First-principles data

When Ag$_5$F$_8$Sc (space group C2/m) is calculated with DFT-r2SCAN, the volume is 15.5 Å³ per atom.
We ran r²SCAN+D3(BJ)-ATM on Ca$_2$MgN$_2$ (space group C2/m) (+0.5% biaxial strain parallel to (001)) and found that its volume is 17.2 Å³ per atom.
We ran MACE-MPA-0 (machine-learned potential) on PtTa$_6$W (space group I4/mmm) and found that its volume is 17.5 Å³ per atom.
We ran OFR2 on Pd$_5$Pt$_3$ (space group R$\bar{3}$m) and found that its volume is 14.8 Å³ per atom.
When SnS (space group Cmc21) is calculated with rev-vdW-DF2, the volume is 24.7 Å³ per atom. Experimentally, SnS (Pnma) has a volume of 24.54 Å³/atom (diffraction).
We ran MACE-MPA-0 (machine-learned potential) on gallium(III) phosphate (GaPO$_4$) (space group I$\bar{4}$) and found that its volume is 16.0 Å³ per atom. Measurements on GaPO4 (P3121) find a volume of 12.74 Å³/atom (293 K, diffraction).
We ran DFT-PBEsol on H$_2$SSc$_2$Se (space group P$\bar{3}$m1) and found that its volume is 12.9 Å³ per atom.
We ran GFN1-xTB (tight binding) on BIn$_3$P$_4$ (space group Pmm2) and found that its volume is 22.4 Å³ per atom.
When Y2CSe (space group R-3m) is calculated with DFT-PBEsol, the volume is 19.5 Å³ per atom.
When BeNaSb (space group P6$_3$/mmc) is calculated with MS0, the volume is 23.2 Å³ per atom. As measured, BeNaSb (P63/mmc) has a volume of 23.10 Å³/atom (diffraction).
When Ga$_2$InN$_3$ (space group P3m1) (+1.2% biaxial strain parallel to (0001)) is calculated with DFT-PBEsol, the volume is 12.9 Å³ per atom.
We ran DFT-PBEsol on Hg$_2$O$_7$V$_2$ (space group C2/m) and found that its volume is 14.7 Å³ per atom. When Hg2O7V2 (Pnma) is measured, the volume is 12.73 Å³/atom (diffraction).
We ran r²SCAN+SOC on AlCuTi (space group P4/nmm) and found that its volume is 14.4 Å³ per atom.
We ran TM on rhombohedral AlBiO$_3$ (space group R3c) and found that its volume is 11.0 Å³ per atom.
We ran SCAN+rVV10 on Ag$_2$Al$_2$La (space group I4/mmm) (-0.75% biaxial strain parallel to (110)) and found that its volume is 20.8 Å³ per atom.
We ran rMS-RPBEl on PtSi$_2$ (space group Fm$\bar{3}$m) and found that its volume is 16.0 Å³ per atom.
When Ba3BeN2O (space group P4/mmm) is calculated with MACE-MPA-0 (machine-learned potential), the volume is 20.9 Å³ per atom.
We ran DFT-PBEsol on CdF$_6$Pd (space group R$\bar{3}$) and found that its volume is 13.7 Å³ per atom. Experimentally, it has a volume of 13.40 Å³/atom (diffraction).
We ran DFT-r2SCAN on CsK2As (space group Fm-3m) and found that its volume is 35.4 Å³ per atom.
We ran PBE0 on AsK$_2$SbZn$_2$ (space group P$\bar{6}$m2) and found that its volume is 29.3 Å³ per atom.
When Al$_2$BGa$_2$P$_5$ (space group R3m) is calculated with r²SCAN-L, the volume is 18.6 Å³ per atom.
When Cu$_2$GaTe$_4$Y (space group P2/m) is calculated with DFT-PBEsol, the volume is 26.2 Å³ per atom.
We ran DFT-PBEsol on Mn2CuMoO6 (space group R3) and found that its volume is 10.1 Å³ per atom.
We ran DFT-PBEsol on SbScSe (space group P4/nmm) and found that its volume is 23.1 Å³ per atom.
When AlAu$_4$ (space group I4/m) is calculated with optPBE-vdW, the volume is 17.7 Å³ per atom. Experimentally, AlAu4 (P213) has a volume of 16.59 Å³/atom (diffraction).
We ran r²SCAN+rVV10 on lithium hexafluorotitanate (Li$_2$TiF$_6$) (space group P$\bar{3}$1m) and found that its volume is 9.9 Å³ per atom. Experimentally, Li2TiF6 (P42/mnm) has a volume of 10.64 Å³/atom (diffraction).
We ran DFT-HSE06 on AlGa$_2$Ir$_3$ (space group P4/mmm) and found that its volume is 13.6 Å³ per atom.
When ZnTiO3 (space group Cmc21) is calculated with SOGGA, the volume is 10.4 Å³ per atom.
We ran vdW-DF-C09 on In$_2$NSb (space group R3m) and found that its volume is 24.3 Å³ per atom.
When Cu$_2$FePd (space group P4mm) (-1% uniaxial strain parallel to [100]) is calculated with DFT-r2SCAN, the volume is 12.6 Å³ per atom.
When CHfTi (space group Pmn2$_1$) is calculated with DFT-PBEsol, the volume is 14.4 Å³ per atom.
We ran rVV10 on 1T-niobium(IV) sulfide and found that its volume is 19.9 Å³ per atom.